DFT results

## SiC in Cmc2₁
r2SCAN meta-GGA results
rigidity modulus: 152 GPa
tensile modulus: 363 GPa
measured: SiC (phase not stated): shear modulus = 190 GPa (ceramic, approximate value), Young's modulus = 420 GPa (ceramic)

## HfIn₂SiTe in P4/nmm
r2SCAN+rVV10 results
rigidity modulus: 35 GPa
tensile modulus: 87 GPa

## Cu₂HgSnTe₂Se₂ in C2
r2SCAN+rVV10 results
rigidity modulus: 20 GPa
tensile modulus: 55 GPa

## KBa₃Pb₃Cl₁₃ in R3
r2SCAN meta-GGA results
rigidity modulus: 8 GPa
tensile modulus: 22 GPa

## Y₂Zr₃C₂N₃ in I4/mmm
r2SCAN meta-GGA results
rigidity modulus: 157 GPa
tensile modulus: 375 GPa

## KHf₂TiN₄ in R-3m
r2SCAN meta-GGA results
rigidity modulus: 106 GPa
tensile modulus: 262 GPa

## Li2FeAlO4 in I-4
r2SCAN+U results
rigidity modulus: 48 GPa
tensile modulus: 122 GPa

## Ta₃PtGe₂C in Fd-3m
r2SCAN meta-GGA results
rigidity modulus: 85 GPa
tensile modulus: 228 GPa

## MgV₂O₆·2H₂O in C2/m
r2SCAN+rVV10 results
rigidity modulus: 35 GPa
tensile modulus: 88 GPa

## Ac₂GaAlO₆ in Fm-3m
r2SCAN meta-GGA results
rigidity modulus: 123 GPa
tensile modulus: 305 GPa

## Nd5CdTe4 in I4/m
r2SCAN+rVV10 results
rigidity modulus: 30 GPa
tensile modulus: 78 GPa

## ordered Hf₀.₅Zr₀.₅C in R-3m
r2SCAN meta-GGA results
rigidity modulus: 183 GPa
tensile modulus: 437 GPa

## Cs₂BaSiO₄ in Cmce
r2SCAN meta-GGA results
rigidity modulus: 15 GPa
tensile modulus: 40 GPa

## K₄BaO(CN₂)₂ in C2/m
r2SCAN meta-GGA results
rigidity modulus: 17 GPa
tensile modulus: 44 GPa

## Be₇H₄Te₅ in P1
r2SCAN+rVV10 results
rigidity modulus: 38 GPa
tensile modulus: 91 GPa

## Cs₂Ti₂O₅ in C2/m
r2SCAN meta-GGA results
rigidity modulus: 31 GPa
tensile modulus: 79 GPa

## Ni₄Ga₃Ge in Im-3m
r2SCAN meta-GGA results
rigidity modulus: 43 GPa
tensile modulus: 119 GPa

## CsKAl6O4N4 in P-421m
r2SCAN+rVV10 results
rigidity modulus: 43 GPa
tensile modulus: 102 GPa

## B₆O₃N₄ in P-62m
r2SCAN meta-GGA results
rigidity modulus: 59 GPa
tensile modulus: 141 GPa

## HfSiO4 in I41/amd
DFT (PBEsol) results
rigidity modulus: 108 GPa
tensile modulus: 280 GPa
measured: Young's modulus = 297 GPa (powder, nanoindentation)

## Ti₄Ge₇MoF₃₂ in P1
r2SCAN+U+rVV10 results
rigidity modulus: 11 GPa
tensile modulus: 28 GPa

## maslovite (BiPtTe)
r2SCAN+rVV10 results
rigidity modulus: 39 GPa
tensile modulus: 103 GPa

## HfZr₂Ga in P4/mmm
r2SCAN meta-GGA results
rigidity modulus: 59 GPa
tensile modulus: 150 GPa

## ThCoSi₃ in I4mm
r2SCAN meta-GGA results
rigidity modulus: 79 GPa
tensile modulus: 199 GPa